First-principles data

Ni₁₂AsP₂ in No. 6 was studied in PBE, where its total magnetic moment per atom equals 0.0 μB/atom.
La₂TiGaO₆ in No. 123 (at 20 GPa) was studied in PBEsol+U, where its maximum local spin moment equals 0.433 Bohr magnetons.
In₂GaAs₃ in No. 119 was studied in PW91, where its calculated band gap equals 0.0 eV.
Within MACE-MPA-0 (machine-learned potential), PdNi₃ in No. 65 is found to have a VRH shear modulus G of 87.27 GPa and a VRH Young's modulus of 228.2 GPa.
ordered ZnTe₀.₅Se₀.₅ in No. 115 (-1% biaxial strain in the (100) plane) was studied in HSE06@PBE, where its calculated band gap equals 1.7 eV. In experiments on unstrained ZnTe0.5Se0.5 (alloy, F-43m), the band gap is 2.12 eV.
Within PBEsol, cubic GeTiO₃ is found to have a Poisson's ratio from the Hill-averaged bulk and shear moduli of 0.304, a speed of sound (longitudinal, polycrystalline) of 7.984 km/s, a vt (polycrystal) of 4.240 km/s and a θD from the mean sound velocity of 628.4 K.
Within PW91, ordered Ge₀.₂₅Si₀.₇₅O₂ in No. 10 is found to have a calculated min. direct gap of 3.893 eV.
Within PET-OMAD-S (machine-learned potential), cubic CsPbF3 in Pm-3m (-0.75% biaxial strain in the (001) plane) is found to have a cell volume per atom of 22 Å³/atom. As measured, unstrained CsPbF3 (Pm-3m) has a volume of 22.12 Å³/atom (diffraction).